Q: What does LDA give for tetragonal Bi₂Cu₂O₂SSe (space group P4mm) (remark: doubtful: it includes the strain energy of another functional's geometry)?
A: The enthalpy of formation is -0.7 eV/atom.

Task: estimate the HSE06 result for the neutral point defect Mn_Hf in rhombohedral FeMn₃Hf₂ (space group R3̄m) (24-atom host supercell) (remark: doubtful: the average over energy may be far from the value at the Fermi level itself, and can even change the other way).
Answer: density of states N(E) averaged over approximately EF ± 0.4 eV 0.389 states/eV per atom

Task: estimate the r2SCAN result for rhombohedral CuSbF₆ (space group R3̄).
Answer: density of states N(E) averaged over approximately EF ± 0.4 eV 0.411 states/eV per atom and largest on-site spin moment 0.091 Bohr magnetons

Q: What does HSE06 give for a neutral Zr vacancy (site 2 of 4) in Zr8CN7 (space group P4/mmm) (32-atom cell)?
A: The density of states N(E) averaged over approximately EF ± 0.4 eV is 0.221 states/eV per atom.

Task: estimate the PBEsol result for the (11-20) surface of Mo2GaB (space group P63/mmc) (4.6 Å film) (remark: doubtful: the cell isn't fully relaxed).
Answer: work function φ 4.1 eV

Task: estimate the PET-OMAD-S (machine-learned potential) result for triclinic BiCdRbBr₅Cl (space group P1).
Answer: bulk modulus K 11 GPa

Task: estimate the r2SCAN result for Sc substituting for Zn in ZnTe (space group F-43m) (1 in 16).
Answer: net spin magnetic moment per cell 0.925 Bohr magnetons and largest on-site spin moment 0.567 Bohr magnetons

Q: What does r2SCAN give for the point defect Ga_Co (site 1 of 5) in tetragonal Co₅Fe₃ (space group P4mm) (1 out of 20)?
A: The density of states N(E) averaged over approximately EF ± 0.4 eV is 0.674 states/eV per atom, the spin polarization ratio near the Fermi energy is -60.07 %, the net spin magnetic moment per cell is 69.59 Bohr magnetons and the largest on-site spin moment is 3.035 Bohr magnetons.

Q: What does r2SCAN give for tetragonal Al₃CuNi₄ (space group P4/mmm)?
A: The lattice constant a is 2.862 Å and the lattice constant c is 11.23 Å.

Q: What does PBEsol give for cubic GaPd (space group P2₁3)?
A: The atomic volume is 15 A^3/atom.
In the lab, GaPd (P213) shows a volume of 14.68 Å³/atom (295 K, diffraction).

Task: estimate the LDA result for a (110) film of RbScO2 (about 10 Å thick (on the ordered crystal's own axes), with K for the outermost Rb).
Answer: E_vac − E_CBM 2.0 eV

Q: What does BLYP give for the point defect As_Te (5-fold site) in monoclinic RbCsTe₃ (space group Cc) (1 out of 18)?
A: The net spin magnetic moment per cell is 1 Bohr magnetons and the largest on-site spin moment is 0.466 Bohr magnetons.

Task: estimate the PBEsol result for a (110) film of PdBaTe (~11 Å thick, indexed on the ordered crystal's axes, outermost Ba replaced by Sr).
Answer: E_vac − E_CBM 3.2 eV

Task: estimate the optB88-vdW result for the point defect Ag_Pt in cubic PtRh₇ (space group Fm3̄m) (1 out of 4).
Answer: density of states N(E) averaged over approximately EF ± 0.4 eV 1.446 states/eV per atom

Q: What does HLE17 give for Co3RhTe4Br4 (space group R3m)?
A: The direction-averaged hole mass mh (harmonic mean) is 1.529 mₑ.

Q: What does HSEsol give for the (001) surface plane of tetragonal MoV₂O₆ (space group P4₂/mnm) (slab thickness = 12.3 Å)?
A: The magnetic moment per atom is 0.4 Bohr magnetons per atom.